Simulation summary

1. CaSrBa₂ (space group Fm-3m): linear response in r²SCAN EPC constant λ calculated with r2SCAN 0.40
2. PtZnGe (space group P42/mmc): linear response in r²SCAN EPC constant λ calculated with r2SCAN 0.96
3. B1 niobium carbide: linear response in r²SCAN EPC constant λ calculated with r2SCAN 1.00; vs experimental value: electron–phonon coupling constant 0.6 (rock salt, powder, by McMillan's formula, specific heat and Tc with McMillan formula)
4. CuLaSb₂ (space group P4/nmm): linear response in r²SCAN EPC constant λ calculated with r2SCAN 0.58
5. Rh₃LiH₈ (space group Pm-3m): linear response in r²SCAN EPC constant λ calculated with r2SCAN 1.24
6. Pd3Cd (space group I4/mmm): linear response in r²SCAN EPC constant λ calculated with r2SCAN 0.16
7. half-Heusler BiNiZr: linear response in r²SCAN EPC constant λ calculated with r2SCAN 0.63
8. Os₂KO₆ (space group Fm-3m): linear response in r²SCAN EPC constant λ calculated with r2SCAN 0.19
9. Tc₂TiSc (space group Fm-3m): linear response in r²SCAN EPC constant λ calculated with r2SCAN 0.72
10. BeYCl (space group P-3m1): linear response in r²SCAN EPC constant λ calculated with r2SCAN 0.55
11. PtSrNaH₆ (space group F-43m): linear response in r²SCAN EPC constant λ calculated with r2SCAN 0.38
12. LaRhH3 (space group Pm-3m): linear response in r²SCAN EPC constant λ calculated with r2SCAN 0.63
13. Ga₄NbZr₇ (space group P-3m1): linear response in r²SCAN EPC constant λ calculated with r2SCAN 0.49
14. Au₂Ra (space group P6/mmm): linear response in r²SCAN EPC constant λ calculated with r2SCAN 0.26
15. Nb₄KO₅F (space group P4/mmm): linear response in r²SCAN EPC constant λ calculated with r2SCAN 0.22
16. Pt2HgBi (space group P-6m2): linear response in r²SCAN EPC constant λ calculated with r2SCAN 0.37
17. BiBaRa (space group I4/mmm): linear response in r²SCAN EPC constant λ calculated with r2SCAN 0.31